Simulation summary

In the lab, unstrained KMnF3 (Pnma) shows an ordered moment of 4.8 μB (for Mn, 10 K, neutron powder diffraction).
Task: estimate the r2SCAN result for tetragonal perovskite potassium trifluoromanganate in I4/mcm (-1.5% axial strain in the [001] direction) (remark: not the ground state).
Answer: maximum local spin moment 4.230 Bohr magnetons

Q: What does LDA give for tetragonal ScPdNS in P4/mmm?
A: The ΔH_f is -0.96 eV atom⁻¹.

Q: What does HSE06 give for orthorhombic Cu2CoI4 in Fmm2 (ε_biax = +0.75% in the (001) plane)?
A: The calculated band gap is 2.36 eV.

Q: What does LDA give for Y4AuAsSe2 in P2/m (+1.6% uniaxial strain along [010])?
A: The DOS within ~0.2 eV of E_F is 0.576 states/eV per atom.